Computed values

CsYS₂ [R3̄m, No. 166] / DD-PBE0 / theoretical band gap: 3.59 eV
Ba₃V₂O₈ [R3̄m, No. 166] / PET-OMat-S (machine-learned potential) / volume: 16.7 Å³ per atom [lab value: volume = 15.88 Å³/atom (diffraction)]
RbKAuAs [P2₁/m, No. 11], -2.25% biaxial (010) strain at constant perpendicular cell length / GGA-PBEsol / energy relative to the unstrained cell: 6.030 meV/atom / mean in-plane stress, positive in tension: -1.506 GPa
Cr₂Co [Fd3̄m, No. 227], ε_biax = -1.5% in the (111) plane / HSE / volume: 10.8 Å³ per atom
Cu₁₀SnGe [C2/m, No. 12] / r²SCAN / mean distance from Ge to its 12 nearest neighbours: 2.610 Å / mean distance from Sn to its 12 nearest neighbours: 2.665 Å
MgLa2ZrO6 [R-3], on the lattice of MgLa2TiO6 / GGA-PBEsol / lowest optical phonon at the zone centre (negative if imaginary): -72.36 cm⁻¹
K₂RuO₂F [P3̄m1, No. 164] / HSE / volume: 14.1 Å³ per atom
Th3P4-type Zr₃N₄ / HISS / theoretical smallest direct gap: 2.050 eV [lab value: band gap = 1.6 eV (cubic Th3P4 type, direct; spectroscopy combined with theory, soft X-ray spectroscopy)]
Ge₂N₂S [I4/mmm, No. 139] / PET-OMAD-S (machine-learned potential) / energy of formation: 0.15 eV per atom
Cd₃Hg₂Zn₂S₇ [R3m, No. 160] / GGA-PBEsol / hole mass (harmonic mean over directions): 0.215 m_e / shear modulus (Hill average): 19.49 GPa / Young's modulus (Hill average): 53.09 GPa / elastic constant C11: 92.06 GPa / elastic constant C12: 48.15 GPa
SrTiSi2O7 [Cmcm] / MS1 / theoretical band gap: 4.32 eV
HfNbCSn [P63mc] / MACE-MPA-0 (machine-learned potential) / elastic constant C44: 99.42 GPa / Poisson's ratio (Hill average): 0.276 / longitudinal speed of sound in a polycrystal: 5.511 km/s / transverse speed of sound in a polycrystal: 3.064 km/s / elastic Debye temperature: 396.6 K
Al₆As₅Sb [P4̄m2, No. 115], under 2 GPa pressure / r²SCAN / lowest optical phonon at the zone centre (negative if imaginary): 58.17 cm⁻¹ / mean lattice thermal conductivity at 300 K: 49.29 W/(m K) / lattice thermal conductivity across the c axis at 300 K: 57.17 W/(m K) / lattice thermal conductivity along the c axis at 300 K: 33.54 W/(m K) / mean lattice thermal conductivity at 300 K with a single isotope of each element: 49.72 W/(m K)
rhombohedral LaAlO₃ [R3̄c, No. 167], under uniaxial strain of -1.2% in the [11̄00] direction / GGA-PBEsol / lowest optical phonon at the zone centre (negative if imaginary): 48.43 cm⁻¹ / mean lattice thermal conductivity at 300 K: 9.121 W/(m K) / mean lattice thermal conductivity at 300 K with a single isotope of each element: 9.129 W/(m K) [lab value: unstrained LaAlO3 (R-3c): thermal conductivity = 0.32 W/(cm K) (single crystal, substrate at superconducting YBCO bolometer operating temperature)]
Ga3P2Sb [Cm] / r²SCAN / mean distance from the P site to its 4 nearest neighbours: 2.407 Å
WHfMo₂S₈ [P6̄m2, No. 187] / rVV10 / density of states within about 0.4 eV of the Fermi level: 0.121 states/eV per atom / shear modulus (Hill average): 28.13 GPa / Young's modulus (Hill average): 71.97 GPa / elastic constant C11: 181.3 GPa / elastic constant C12: 62.88 GPa / elastic constant C13: 11.45 GPa
Ga3AlAsP3 [Pm] / r²SCAN (remark: without LO-TO splitting) / top optical phonon: 436 cm⁻¹
Cs₂AgAuCd₂Se₄ [C2/m, No. 12] / r²SCAN / density: 5.870 g/cm³ / mean distance to the nearest neighbour: 2.762 Å / lattice constant a: 14.57 Å / lattice constant b: 6.641 Å / lattice constant c: 6.498 Å / β of the conventional cell: 90.04 °
Sb₂Se₂Te [R3m, No. 160], under uniaxial strain of -2.4% in the [11̄00] direction / rVV10 (remark: without LO-TO splitting) / top optical phonon: 181 cm⁻¹
K₂SnF₆ [P3̄1m, No. 162] / r²SCAN+D3(BJ)-ATM / static permittivity: 4.7
CsKRb₂Te₂ [P3̄m1, No. 164] / GGA-PBEsol / bulk modulus: 14 GPa
SnV2O6 [C2/c] / PET-OMAD-S (machine-learned potential) / volume: 11.2 Å³ per atom
CrTi2SiC4 [P3m1] / r²SCAN / volume: 11.9 Å³ per atom
Sc₆In₃P₂N [C2/m, No. 12] / PET-OMat-S (machine-learned potential) / energy of formation: -1.00 eV per atom
CdHg2S3 [Imm2] / PET-OMat-S (machine-learned potential) / bulk modulus: 50 GPa
MgScAu₂ [P6₃/mmc, No. 194] / r²SCAN / energy of formation: -0.74 eV per atom
SrYAgSe₃ [Cmcm, No. 63] / MACE-MPA-0 (machine-learned potential) / lowest optical phonon at the zone centre (negative if imaginary): 40.95 cm⁻¹
Bi2Se2ICl [Cm] / r²SCAN+D3(BJ) / theoretical band gap: 1.60 eV
Ba2SrO3 [Immm] / rigid-ion Morse (force field) / volume: 19.5 Å³ per atom
GaAlSe₃ [R3c, No. 161] / revM06 / theoretical smallest direct gap: 2.637 eV
GaAl₄N₅ [I4̄, No. 82] / HISS (remark: doubtful) / mean electron mass: 0.37 electron masses
SnSi5Ge4 [Imm2] / GFN1-xTB (tight binding) / volume: 23.8 Å³ per atom